Calculated properties

r2SCAN+rVV10 gives Ti2CrMo (P4/mmm) (remark: doubtful: it includes the strain energy of another functional's geometry) a formation energy of 0.01 eV/atom.

r2SCAN+D3(BJ) predicts that urea (CH4N2O) (P-421m) (at 3 GPa) has an average volume per atom of 7.8 Å3/atom. In the lab, CH4N2O (P-421m) at ambient pressure shows a volume of 9.11 Å³/atom (293 K, diffraction).

PBEsol+DMFT predicts that Ti4Ge3O (#65) has a largest paramagnetic-state d-shell local moment at long times of 0.183 μB, a largest instantaneous d-shell magnetic moment of 1.625 μB and a quasiparticle mass enhancement factor m*/m_b of 1.222.

PBEsol gives Ba2Ti13O22 (#64) a formation energy of -3.09 eV/atom.

HSE06 gives AlIn2N2P (#156) (remark: doubtful: it includes the strain energy of another functional's geometry) a formation energy of -0.21 eV/atom.

r2SCAN gives B2NP (#31) a longitudinal wave speed c_L in a polycrystal of 12.65 km s⁻¹, a speed of sound (shear waves, polycrystal) of 8.141 km s⁻¹ and a Θ_D (elastic) of 1296 K.

PBEsol predicts that InSnAs (I4mm) has an incompressibility of 47 GPa.

PBEsol gives MoRu3Si2 (#123) a calculated band gap of 0.00 eV.

WC predicts that BePb5S4Te2 (P3m1) has a calculated band gap of 0.68 eV.

r2SCAN predicts that Ni3AgSn2Sb (#8) (external pressure of 4 GPa) has a lattice parameter a of 11.94 angstrom, a b of 4.090 angstrom, a c-axis lattice parameter of 4.998 angstrom, a crystal density of 9.141 g/cc, a mean nearest-neighbor separation of 2.514 angstrom and a minimum distance from Ni to its nearest neighbors of 2.469 angstrom.

HSE06@PBE predicts that InAl2P3 (#44) (lattice fixed to that of InAl2As3) has a calculated band gap of 2.14 eV.

MACE-MPA-0 (machine-learned potential) predicts that CdHgZn2S4 (#121) has a modulus of rigidity (Hill average) of 22.82 GPa, an isotropic Young's modulus in the Voigt–Reuss–Hill (VRH) scheme of 60.60 GPa, an elastic stiffness c11 of 74.35 GPa, an elastic stiffness c12 of 48.90 GPa, an elastic stiffness c13 of 50.43 GPa and an elastic stiffness c33 of 80.97 GPa.